DFT results

1. MgCd$_2$SeTe$_2$ (No. 156), neutral missing Te atom (site 1 of 4), calculated in a cell of 36 atoms: r2SCAN50 calculated max. energy gap near E$_F$ 3.273 eV, calculated highest occupied to lowest unoccupied eigenvalue gap 3.273 eV
2. TiTa (No. 65), (100) face, film thickness 4.6 Å: HSE06 calculated E$_{gap}$ 0.00 eV
3. MgCdZnTe$_3$ (No. 44), (100) face, film thickness 8.9 Å: LDA E$_{vac}$ − E$_{VBM}$ 5.59 eV
4. Fe$_2$AgAl$_3$ (No. 123): PBEsol ΔE$_f$ -0.29 eV per atom
5. In$_7$P$_3$AsSb$_3$ (No. 8), Si on the P site (site 2 of 3), substitution level 1/9: r²SCAN calculated highest occupied to lowest unoccupied eigenvalue gap 0.000 eV
6. Zr2Ti4NbN7 (R-3m), O substituting for N (site 2 of 4), 4.76% O: r²SCAN unit-cell edge length a 3.087 Å, cell parameter along the c axis 53.07 Å, avg. dopant–NN distance (6 neighbors) 2.270 Å, relative change in volume per atom 0.313 %
7. InAl$_2$NP$_2$ (No. 119), (100) face, film thickness 5.6 Å: PBEsol electron affinity χ 4.69 eV
8. UPtAu$_4$ (No. 216): PBEsol unit-cell edge length a 7.623 Å, density 18.31 g/cc, ⟨d$_{NN}$⟩ 2.846 Å, average nearest-neighbor distance around Pt (CN = 16) 3.195 Å
9. Nb2Sn (I4/mmm), neutral Nb vacancy, 27-atom cell: PBEsol density of states within about 0.4 eV of the Fermi energy 0.628 states/eV per atom
10. La4InGa2 (R-3m): HSE06 calculated E$_{gap}$ 0.00 eV
11. ordered PbSe$_{0.5}$Te$_{0.5}$ (No. 59), (100) face, film thickness 17.7 Å: HSE12 calculated E$_{gap}$ 1.19 eV [experiment: bulk PbSe0.5Te0.5 (alloy, Fm-3m): band gap = 0.3 eV (300 K, optical gap)]
12. AgAt (No. 216), (110) face, film thickness 11.7 Å: r²SCAN (remark: doubtful: the cells may differ in a second way, such as a distortion that only some of them made, so their differences needn't come from the stated change) electron affinity χ 4.52 eV
13. Ba$_2$CaS$_3$ (No. 164), Cs on the Ba site, substitution level 1/8: SG4 substitutional energy 3.92 eV
14. NbNi$_4$Al$_5$ (No. 123): HSE06 (remark: doubtful: it includes the strain energy of another functional's geometry) ΔE$_f$ -0.67 eV per atom
15. CsI$_2$Br (No. 62), (010) face, film thickness 13.1 Å: HISS+SOC calculated E$_{gap}$ 3.11 eV
16. Zr$_3$Ta$_2$Ge$_3$ (No. 193), neutral missing Ta atom, calculated in a cell of 32 atoms: PBEsol density of states within about 0.4 eV of the Fermi energy 0.558 states/eV per atom
17. K$_2$CdGeSe$_4$ (No. 121), (001) face, film thickness 16.9 Å: HSE06 ⟨d$_{NN}$⟩ 2.632 Å, slab thickness d between the centres of the outermost atoms 16.62 Å, shortest interatomic distance 2.331 Å
18. orthorhombic Ba$_2$SiO$_4$, H on the O site (site 2 of 3), substitution level 1/16: r2SCAN+D3(BJ)-ATM net spin magnetization integrated over the cell 1 Bohr magnetons, maximum site-projected spin moment 0.053 Bohr magnetons
19. TiWO$_4$ (No. 30): CHGNet 0.3.0 (machine-learned potential) isotropic shear modulus μ (Hill approximation) 38.87 GPa, E$_{Hill}$ 106.4 GPa, Γ-point frequency of the computational cell's topmost phonon branch 580.6 cm⁻¹, Poisson's ratio (Voigt–Reuss–Hill average) 0.368, isotropic aggregate V$_P$ 5.120 km s⁻¹, polycrystalline transverse sound velocity 2.337 km s⁻¹
20. orthorhombic BaSi2 (Pnma), Se substituting for Si (site 3 of 3), 1 in 16: HSE06 calculated max. energy gap near E$_F$ 0.946 eV, calculated highest occupied to lowest unoccupied eigenvalue gap 0.946 eV [experiment: undoped BaSi2 (Pnma): band gap = 1.3 eV]
21. ordered CdS$_{0.5}$Se$_{0.5}$ (No. 59): r2SCAN+D3(BJ)-ATM calculated E$_{gap}$ 0.25 eV
22. arsenopyrite-type RhP$_2$ (No. 14): HSE06 strong optical absorption onset E$_{onset}$ at 10 μm⁻¹ 1.821 eV, optical reflectivity at a wavelength of 589 nm 41.53 %, refractive index at a wavelength of 589 nm 4.510, optical extinction coefficient at a wavelength of 589 nm 0.703, refractive index at a wavelength of 193 nm 1.984, optical extinction coefficient at a wavelength of 193 nm 2.429
23. RaPtCl$_6$ (No. 166): r²SCAN cell volume per atom 26.7 Å3/atom
24. Hf$_4$Fe (No. 87): r²SCAN cell volume per atom 19.6 Å3/atom